{"compound": "La2CuScS5", "space_group": "Cmc21", "method": "DFT (r2SCAN)", "theoretical Eg^dir [eV]": 0.49}
{"compound": "TlPbO2Br", "space_group": "P21/m, monoclinic", "method": "hybrid DFT (HSE06)", "theoretical Eg^dir [eV]": 2.09, "theoretical band gap including spin-orbit coupling [eV]": 1.96, "theoretical smallest same-k valence-to-conduction gap with SOC [eV]": 2.07}
{"compound": "CuPO3", "space_group": "R-3, rhombohedral", "method": "DFT (r2SCAN)", "theoretical Eg^dir [eV]": 2.35}
{"compound": "CsBCl4", "space_group": "P42/nmc, tetragonal", "method": "r2SCAN+rVV10", "theoretical Eg^dir [eV]": 5.69}
{"compound": "HgInAlSe4", "space_group": "I-4, tetragonal", "method": "hybrid DFT (HSE06)", "theoretical Eg^dir [eV]": 1.86, "theoretical band gap including spin-orbit coupling [eV]": 1.72, "theoretical smallest same-k valence-to-conduction gap with SOC [eV]": 1.72}
{"compound": "Rb2Pt2RhS4", "space_group": "Fmmm", "method": "hybrid DFT (HSE06)", "theoretical Eg^dir [eV]": 1.15}
{"compound": "Cs2Rb3Br5", "space_group": "C2/m", "method": "hybrid DFT (HSE06)", "theoretical Eg^dir [eV]": 5.20, "theoretical band gap including spin-orbit coupling [eV]": 5.07, "theoretical smallest same-k valence-to-conduction gap with SOC [eV]": 5.07}
{"compound": "CuInZrTe3", "space_group": "P21/m, monoclinic", "method": "hybrid DFT (HSE06)", "theoretical Eg^dir [eV]": 0.45, "theoretical band gap including spin-orbit coupling [eV]": 0.16, "theoretical smallest same-k valence-to-conduction gap with SOC [eV]": 0.39}
{"compound": "MgOs2O6", "space_group": "P42/mnm, tetragonal", "method": "hybrid DFT (HSE06)", "theoretical Eg^dir [eV]": 1.54}
{"compound": "BaLuCuTe2Se", "space_group": "Cmcm, orthorhombic", "method": "r2SCAN+rVV10", "theoretical Eg^dir [eV]": 1.22, "theoretical band gap including spin-orbit coupling [eV]": 0.65}
{"compound": "Ni(O2)2F2", "space_group": "Pca21, orthorhombic", "method": "r2SCAN+rVV10", "theoretical Eg^dir [eV]": 1.61}
{"compound": "BaH2I", "space_group": "Fmmm", "method": "hybrid DFT (HSE06)", "theoretical Eg^dir [eV]": 3.99, "theoretical band gap including spin-orbit coupling [eV]": 3.82, "theoretical smallest same-k valence-to-conduction gap with SOC [eV]": 3.89}
{"compound": "CaO", "space_group": "P63/mmc", "method": "hybrid DFT (HSE06)", "theoretical Eg^dir [eV]": 4.58, "theoretical band gap including spin-orbit coupling [eV]": 4.58, "measured": "CaO (NaCl structure, Fm-3m): smallest direct gap 6.88 eV (2 K, at X); CaO (rocksalt, Fm-3m): band gap 6.9 eV"}
{"compound": "LiAgTiF6", "space_group": "P-31c, trigonal", "method": "hybrid DFT (HSE06)", "theoretical Eg^dir [eV]": 4.19, "theoretical band gap including spin-orbit coupling [eV]": 4.08}
{"compound": "spinel MgIn2O4", "space_group": "Fd-3m, cubic", "method": "GW (G0W0 from r2SCAN)", "theoretical Eg^dir [eV]": 4.13, "VBM quasiparticle weight Z": 0.77, "Z(CBM)": 0.84, "theoretical band gap including spin-orbit coupling [eV]": 4.13, "theoretical smallest same-k valence-to-conduction gap with SOC [eV]": 4.13}
{"compound": "Ba2CuBr6", "space_group": "P21/c, monoclinic", "method": "hybrid DFT (HSE06)", "theoretical Eg^dir [eV]": 2.23}
{"compound": "Sr3Ce2ZrAs6", "space_group": "C2/m, monoclinic", "method": "r2SCAN+rVV10", "theoretical Eg^dir [eV]": 0.65}
{"compound": "Li3Mn2CrO6", "space_group": "C2/m", "method": "r2SCAN+U", "theoretical Eg^dir [eV]": 0.92}
{"compound": "La2OSe2", "space_group": "P21/c, monoclinic", "method": "hybrid DFT (HSE06)", "theoretical Eg^dir [eV]": 3.02, "theoretical band gap including spin-orbit coupling [eV]": 2.91}
{"compound": "ZnMnF6", "space_group": "P-31c, trigonal", "method": "r2SCAN+U", "theoretical Eg^dir [eV]": 3.23}
{"compound": "SmOI", "space_group": "P4/nmm, tetragonal", "method": "r2SCAN+rVV10", "remark": "4f levels left out", "theoretical Eg^dir [eV]": 4.13, "theoretical band gap including spin-orbit coupling [eV]": 3.60, "theoretical smallest same-k valence-to-conduction gap with SOC [eV]": 3.79}
{"compound": "CsSbS6", "space_group": "P21/c, monoclinic", "method": "r2SCAN+rVV10", "theoretical Eg^dir [eV]": 1.86, "theoretical band gap including spin-orbit coupling [eV]": 1.79, "measured": "band gap 2.25 eV (experimental gap quoted from McCarthy and Kanatzidis), optical gap 2.25 eV (at an unstated temperature)"}
{"compound": "Zr2Pt2GaBi", "space_group": "I-42d", "method": "hybrid DFT (HSE06)", "theoretical Eg^dir [eV]": 1.25, "theoretical band gap including spin-orbit coupling [eV]": 1.11, "theoretical smallest same-k valence-to-conduction gap with SOC [eV]": 1.11}
{"compound": "CsTlBe2F8", "space_group": "C2/m, monoclinic", "method": "hybrid DFT (HSE06)", "theoretical Eg^dir [eV]": 5.44, "theoretical band gap including spin-orbit coupling [eV]": 5.36, "theoretical smallest same-k valence-to-conduction gap with SOC [eV]": 5.42}